Band gap: theory against experiment

PuPt2 (Fd-3m)
- calculated, LDA: 0.00 eV
- calculated, PBEsol: 0.00 eV
- calculated, PBE: 0.00 eV
- lab: 0 eV (MgCu2 type, metallic, no gap)

rock-salt AgF (Fm-3m)
- calculated, PBE: 0.00 eV
- calculated, r2SCAN: 0.00 eV
- calculated, PBE0: 2.21 eV
- lab: 2.8 eV (4.8 K)

A15 V3Ge (Pm-3n)
- calculated, HSE06: 0.00 eV
- calculated, PBEsol: 0.00 eV
- calculated, LDA: 0.00 eV
- lab: 0 eV (a metal, no gap)

LaRhSn (P-62m)
- calculated, r2SCAN: 0.00 eV
- calculated, LDA: 0.00 eV
- calculated, PBEsol: 0.00 eV
- lab: 0 eV (ZrNiAl type, a metal, no gap)

Mg3V2O8 (Cmce)
- calculated, PBEsol: 3.35 eV
- calculated, mBJ: 3.88 eV
- calculated, r2SCAN: 3.72 eV
- lab: 3.85 eV (optical gap, fundamental absorption boundary, optical absorption)

palmierite-type Ba3V2O8
- calculated, GW (G0W0 from r2SCAN): 6.15 eV
- calculated, r2SCAN: 4.19 eV
- calculated, PBE: 3.70 eV
- lab: 4.0 eV (optical gap, rhombohedral, fundamental absorption boundary, optical absorption)
- lab: 3.8 eV (powder, diffuse reflectance)

CsHoZnTe3 (Cmcm)
- calculated, r2SCAN+U, with Ho³⁺ and U = 5 eV, on the r2SCAN+rVV10 structure: 1.62 eV
- lab: 2.12 eV (approximate value)

YMg2Cu9 (P63/mmc)
- calculated, r2SCAN: 0.00 eV
- lab: 0 eV (a metal, no gap)